PBEsol predicts that SnMg₂S₃ (P3m1) has a directionally averaged hole effective mass (harmonic mean) of 1.057 mₑ. PBEsol gives InAlB2As4 (I-42m) (remark: doubtful: the gap is so narrow that the bands may be inverted) a directionally averaged hole effective mass (harmonic mean) of 0.150 mₑ. r2SCAN+D3(BJ) gives C₆H₆S₄ (P2₁) (remark: doubtful) a directionally averaged hole effective mass (harmonic mean) of 3.132 mₑ. rev-vdW-DF2 gives Se₂S (P1) (under biaxial strain of -1.2% in the (001) plane) a directionally averaged hole effective mass (harmonic mean) of 0.618 mₑ, a strain energy Es of 0.609 meV per atom and an avg. in-plane stress (+ = tension) of -0.217 GPa. PBEsol predicts that smithsonite (ZnCO3) (R-3c) has a directionally averaged hole effective mass (harmonic mean) of 1.659 mₑ. TASK gives LaScOS₂ (P4/nmm) a directionally averaged hole effective mass (harmonic mean) of 0.963 mₑ. TASK predicts that NaScPb2O6 (R3) (remark: doubtful) has a directionally averaged hole effective mass (harmonic mean) of 3.714 mₑ. In the lab, unstrained CdTe (F-43m) shows a hole mass of 0.72 mₑ (of the heavy hole). r²SCAN gives wurtzite CdTe (P6₃mc) (under biaxial strain of -1.6% in the (101̄0) plane) a directionally averaged hole effective mass (harmonic mean) of 0.259 mₑ, a strain energy Es of 3.761 meV per atom and an avg. in-plane stress (+ = tension) of -0.984 GPa.